Compound; Symmetry; System; Method; Result; experiment
Ni₅SiB; P4/mmm; -; r²SCAN; B_0 243 GPa; -
ω-Al₇Cu₂Ru; -; (102)-oriented surface; r²SCAN; surface formation energy 1.55 J/m^2; -
V₂ScO₆; P2₁; -; r²SCAN+U; B_0 158 GPa; -
CdRuSc₂; P4/mmm; -; r²SCAN with the coupling to phonons; γ (r2SCAN, with SOC correction if any) 5.94 mJ/(mol K²); -
Sc₃BO₆; Cmc2₁; -; r²SCAN; "crystal density 3.98 g/cm³; energy relative to competing phases 56 meV atom⁻¹; energy of cohesion 7.04 eV/atom"; -
ordered BeGeAs₀.₅P₁.₅; C2; -; BSE on r²SCAN; "beryllium K-edge XANES linear dichroic signal 1.47 Mb; BSE core-exciton binding energy of the first Be K-edge peak -2.5 eV"; -
ZnCaBaP₂; Cmc2₁; -; r²SCAN+rVV10; E_form -1.17 eV/atom; -
SnPN₃; P2₁; -; HSE06; "HSE06 BTE lattice thermal conductivity κ_L in the best-conducting direction at 300 K 15.71 W/m·K; HSE06 gain in phonon thermal conductivity at 300 K on removing isotope scattering 1.8 %"; -
Zn₂CaN₂; P-3m1; -; HSE06; computed bandgap 1.89 eV; band gap 1.9 eV (crystalline Zn2CaN2, powder, 300 K, optical absorption)
Co₈NbZr₃; R3m; -; r²SCAN+DMFT at 600 K with a fixed double counting; relative resistivity variation (assumed scattering rate 1/τ → 0.1/τ) 78 %; -
NdNaBr₄; P2/c; -; r²SCAN+rVV10; "crystal density 4.09 g/cm³; energy relative to competing phases 57 meV atom⁻¹"; -
Fe8Al; I4/mmm; -; PBEsol; "mean spin polarisation of the phonon-limited current 60 %; maximum spin polarization of the phonon-limited current over all directions 62 %; abs(mean current spin polarization), e–ph scattering only 60 %; electron-phonon resistivity at 300 K along the direction of highest conductivity 17.46 μΩ cm"; -
In₃Rh₄Sc; I4/mmm; (116)-oriented surface; r²SCAN+rVV10; WF 4.37 eV; -
VS₄I; P-1; -; r²SCAN+rVV10; computed bandgap 0.00 eV; -
MoGeSi; P4/nmm; -; r²SCAN, from the optical spectrum; Drude plasma frequency 2.53 eV; -
HgNd₂O₄; C2/m; -; r²SCAN+rVV10; "crystal density 7.96 g/cm³; energy relative to competing phases -65 meV atom⁻¹"; -